Calculations on wurtz-stannite AgCd2GaS4 with vdW-DF-cx yield a volume of 23.1 Å³/atom. When it is measured, the volume is 23.30 Å³/atom (293 K, diffraction).
With rev-vdW-DF2, we obtain for BaV2O5(SeO3) in Pnma a volume of 14.1 Å³/atom. In the lab, it shows a volume of 14.02 Å³/atom (296 K, diffraction).
With r2SCAN+rVV10, we obtain for alpha-MnS a volume of 17.0 Å³/atom. In experiments on MnS (Fm-3m), the volume is 17.82 Å³/atom (diffraction).
Calculations on cubic Sb2O3 with BLYP yield a volume of 22.7 Å³/atom. When it is measured, the volume is 17.34 Å³/atom (diffraction).
Calculations on ZnGa2O4 spinel with vdW-DF3-opt2 yield a volume of 10.6 Å³/atom.
With B3LYP, we obtain for rock-salt LiBr in Fm-3m a volume of 21.6 Å³/atom. When it is measured, the volume is 20.81 Å³/atom (diffraction).
Calculations on Tl3VS4 in I-43m with DFT-HSE06 yield a volume of 27.9 Å³/atom. As measured, Tl3VS4 (I-43m) has a volume of 26.41 Å³/atom (diffraction).
With SCAN, we obtain for monoclinic CuF2 a volume of 11.4 Å³/atom. Experiment gives it a volume of 11.57 Å³/atom (diffraction).